DFT results

At the r2SCAN level, the Li_Cd defect in rhombohedral CdHgSeTe (R3m, #160) (14.3% Li) shows an a-axis lattice constant of 4.461 Å, a lattice parameter c of 22.08 Å, a mean dopant-site bond length (CN = 4) of 2.637 Å and a volume change per atom of -1.821 %.

At the WC level, the (100) face of tetragonal Ni2SnY2 (P4/mbm, #127) (10.9 Å film) shows an electronic density of states near the Fermi level (within about 0.2 eV) of 0.561 states/eV per atom.

At the r2SCAN level, a neutral Pt-on-Mo antisite in W2Mo2Ir3Pt (Pmm2) (32-atom cell, from the pure elements) shows an E_f of 0.4 eV.

According to LDA, the Br_N defect in marcasite-type N2Ru (1 in 16) has an electronic density of states near the Fermi level (within about 0.4 eV) of 0.476 states/eV per atom.

At the HSE06 level, the Ge_Sn defect in A15 Nb3Sn (1 in 8) shows a ΔE_sub of -0.5 eV.

At the PBEsol level, the (010) face of monoclinic Sc2Se3 (P21/m, #11) (7.6 Å film) shows a surface energy of 0.7 J/m^2.

According to PBEsol, the Va_Nb^0 defect (site 4 of 5) in tetragonal Nb14PtV (P4/mmm, #123) (32-atom cell) has an electronic density of states near the Fermi level (within about 0.4 eV) of 1.036 states/eV per atom.

According to optPBE-vdW, the Vac_Ag^0 defect (site 2 of 3) in monoclinic Ag6Al6Ca (C2/m, #12) (26-atom cell) has an electronic density of states near the Fermi level (within about 0.4 eV) of 0.308 states/eV per atom.

According to HSE06, the (010) face of orthorhombic LaO2 (Immm, #71) (13.2 Å film) has a mean nearest-neighbour distance of 2.037 Å, a slab thickness d between the centres of the outermost atoms of 12.61 Å and a shortest nearest-neighbor distance of 1.469 Å.

According to r2SCAN+D3(BJ), the Bi_Cu^0 defect in tetragonal Bi2CaCu2O4Se2 (I4/mmm, #139) (33-atom cell) has an average outward displacement of the defect's nearest neighbors of 0.193 Å and a largest displacement of a host atom of 0.340 Å.

According to HSE06, the (10-10) face of rhombohedral O2PdRh (R-3m, #166) (4.4 Å film) has a calculated band gap of 0.0 eV. When bulk O2PdRh (R-3m) is measured, the band gap is 0 eV (metallic, no gap).

At the PBEsol level, the (11-20) surface of KZnP (P63/mmc) (4.0 Å film) shows a conduction band minimum below the vacuum level of 1.7 eV.

According to HSE12, the (10-10) surface of Au2Cu3InSn6 (P-3m1) (7.4 Å film) (remark: doubtful: it includes the strain energy of another functional's geometry) has a surface energy of 0.6 J/m^2.

At the rev-vdW-DF2 level, the Cl_S defect (site 2 of 2) in triclinic ordered HfS0.8Se1.2 (P-1, #2) (1 in 8) shows a ΔE_sub of -0.1 eV.

At the LDA level, Ge substituting for Al (site 3 of 4) in Al2PAs (R3) (1 in 16) (remark: doubtful: it includes the strain energy of another functional's geometry) shows a ΔE_sub of 1.3 eV.

At the HSE06 level, a neutral Sb-on-Mg antisite in RbMgSb (P4/nmm) (48-atom cell) shows a calculated maximum bandgap in the neighbourhood of the Fermi energy of 1.111 eV and a calculated HOMO-LUMO energy gap ΔE_HL of 0.000 eV.

According to PET-OMat-S (machine-learned potential), the Vac_Br^0 defect in rhombohedral BaBiBrCa (R-3m, #166) (32-atom cell, from the pure elements) has an E_f of 3.6 eV.

According to PBEsol, the Vac_Au^0 defect (site 2 of 4) in tetragonal Au9Mg2Mn (P4/mmm, #123) (24-atom cell) has an electronic density of states near the Fermi level (within about 0.4 eV) of 0.367 states/eV per atom, an electron spin polarization in an energy window around E_F of -20.28 %, a M_tot per cell of 9.041 μB and a maximum local spin moment of 4.226 μB.

At the HSEsol level, the Vac_O^0 defect (next to 2 Ni) in rhombohedral BiInNi2O6 (R3, #146) (40-atom cell) shows a M_tot per cell of 10 μB and a maximum local spin moment of 1.642 μB.

According to PET-OMat-S (machine-learned potential), the Vac_Ba^0 defect (3-fold site) in triclinic Ba9In4 (P-1, #2) (26-atom cell, In-rich) has an E_f of 0.5 eV.

At the LDA level, the (10-11) face of rhombohedral Ga2InLa4 (R-3m, #166) (4.5 Å film) shows an electronic density of states near the Fermi level (within about 0.2 eV) of 1.473 states/eV per atom.

According to vdW-DF-cx, the (100) face of tetragonal Ag3Au4Pd (I4/mmm, #139) (10.1 Å film) has a calculated band gap of 0.0 eV.

At the PET-OMat-S (machine-learned potential) level, CsCl-type CaCd shows a V/N of 29 Å3/atom.

At the HSE06 level, the (110) face of monoclinic AlBiS2 (P2/c, #13) (9.6 Å film) (remark: doubtful: it includes the strain energy of another functional's geometry) shows a surface energy of 0.5 J/m^2.